Simulation summary

Compound	Space group	Case	lab value	Method	Remark	Result
6H-ZnS	P63mc	started as P63mc (form 1)	ZnS (4-layer polytype, P63mc): volume 19.81 Å³/atom (diffraction)	PBE	-	volume 20.2 Å³ per atom
GaYN2	P3m1, #156	under biaxial strain of +1.2% in the (0001) plane	-	PBEsol	doubtful	mean electronic relative permittivity 7.502
hcp Sn	P63/mmc	at 4.5 GPa	-	r2SCAN	-	density of states within about 0.2 eV of the Fermi level 0.458 states/eV per atom
Co9TbSi4	I4/mcm, #140	-	volume 12.43 Å³/atom (diffraction)	PBE	-	volume 12.1 Å³ per atom
brannerite-type V2ZnO6	-	pressure: 6 GPa	V2ZnO6 (C2/m) at ambient pressure: smallest direct gap 2.6 eV (powder, diffuse reflectance)	HSE06	-	calculated smallest direct gap 3.519 eV
Mo5W2N7	P-6m2, #187	-2.25% biaxial (0001) strain at constant perpendicular cell length	-	PBE	-	mean distance to the nearest neighbour 2.154 Å; shortest distance from Mo to its first shell of neighbours 2.154 Å; longest distance from Mo to its first shell of neighbours 2.201 Å
Janus SnSSe	P3m1, #156	pressure: 1 GPa	-	GW (G0W0 from LDA)	-	calculated smallest direct gap 1.703 eV
InS	C2/m, #12	under biaxial strain of -1% in the (001) plane	unstrained InS (Pnnm): volume 23.29 Å³/atom (diffraction)	revPBE+D3(BJ)	-	volume 22.5 Å³ per atom
NbGaCGe	R3m, #160	-	-	PET-MAD-S 1.6 (machine-learned potential)	doubtful: it relaxed to a cell whose proportions differ from the given one's by over 8%	formation energy 0.23 eV per atom
CdY2Se4	P3m1, #156	pressure: 0.5 GPa	-	SevenNet-0 (machine-learned potential)	-	lowest optical phonon at the zone centre (negative if imaginary) -25.25 cm⁻¹
Al2GaInO6	Cm, #8	+3% biaxial (010) strain at constant perpendicular cell length	-	PET-OMat-S (machine-learned potential)	-	energy relative to the unstrained cell 21.42 meV/atom; mean in-plane stress, positive in tension 9.595 GPa
CsHSO4	P21/c, #14	uniaxial strain ε = -0.8% along [100]	-	SevenNet-0 (machine-learned potential)	-	energy relative to the unstrained cell 0.063 meV/atom; uniaxial stress, positive in tension -0.153 GPa
AgInAsCl	P3m1	-2% biaxial strain in the (0001) plane	-	PET-MAD-S 1.6 (machine-learned potential)	-	energy relative to the unstrained cell 5.489 meV/atom; mean in-plane stress, positive in tension -1.595 GPa
Cr3FeO6	R3	-2% biaxial strain in the (0001) plane	-	PBE	-	lattice constant a 4.865 Å; lattice constant c 14.15 Å; density 5.285 g/cm³; mean distance to the nearest neighbour 1.938 Å; shortest distance from Fe to its first shell of neighbours 1.951 Å; longest distance from Fe to its first shell of neighbours 2.143 Å
ZnHgCd2Te4	P3m1, #156	P3m1-ordered, unlike-pair fraction 30%	-	PBEsol	-	formation energy -0.30 eV per atom
Cd3ZnBe2O6	P1, #1	-	-	SevenNet-0+D3(BJ) (machine-learned potential)	-	formation energy -1.59 eV per atom
cinnabar-phase CdTe	-	-	CdTe (F-43m): formation enthalpy -92.5 kJ/mol, or -0.479 eV/atom (single crystal, 298 K)	PET-OMat-S (machine-learned potential)	-	formation energy -0.36 eV per atom
MoTa	Cmmm, #65	-	-	PBEsol	-	volume 16.3 Å³ per atom
hcp Y	P63/mmc, #194	pressure: 2 GPa	-	PBE	-	change in volume -4.481 %
Sn3Si5	Pm, #6	-	-	PET-OMat-S (machine-learned potential)	without LO-TO splitting	highest zone-center phonon 444 cm⁻¹
vacancy-ordered double perovskite PtK2Br6	-	pressure: 2 GPa	-	PBE	doubtful	hole mass (harmonic mean over directions) 0.997 m_e
Sn2CdSe3	P-3m1	-	-	PET-OMAD-S (machine-learned potential)	-	lowest optical phonon at the zone centre (negative if imaginary) 59.30 cm⁻¹
AlGaIn5N7	R3m, #160	-	-	HSE06+D3(BJ)-ATM	-	calculated smallest direct gap 0.895 eV
LiVI4	-	sheet	-	LDA	not the ground state	work function 5.46 eV
GeBi2S2Te2	Imm2, #44	pressure: 6 GPa	-	PBE	-	longest distance from S to its first shell of neighbours 2.994 Å; change in volume -13.13 %
GeCuPF	P4/mmm	on the lattice of SnCuPF	-	PBEsol	-	density of states within about 0.2 eV of the Fermi level 0.209 states/eV per atom; mean Fermi velocity 9.911 10⁵ m/s; shear modulus (Hill average) 31.82 GPa; Young's modulus (Hill average) 76.41 GPa; elastic constant C11 59.21 GPa; elastic constant C12 2.63 GPa
MoW3O12	Pmm2, #25	under biaxial strain of +1.5% in the (001) plane	-	PBE	doubtful	electron effective mass 0.24 electron masses
Sr2HfZrO6	Fm-3m	-	-	WC	-	calculated smallest direct gap 3.505 eV
SnZrPb2O6	I4mm, #107	-	-	LDA	without LO-TO splitting	highest zone-center phonon 807 cm⁻¹
Zn5Co5CdCa	P3m1, #156	-	-	MACE-MPA-0 (machine-learned potential)	without LO-TO splitting	highest zone-center phonon 296 cm⁻¹
elpasolite YNaRb2F6	Fm-3m, #225	-	a = 8.895 Å (diffraction)	PBE	-	density 3.621 g/cm³; mean distance to the nearest neighbour 2.392 Å; lattice constant a 8.995 Å; mean distance from the Rb site to its 12 nearest neighbours 3.181 Å
Ga2ScYN4	R-3m, #166	-	-	LDA	-	hole mass (harmonic mean over directions) 0.688 m_e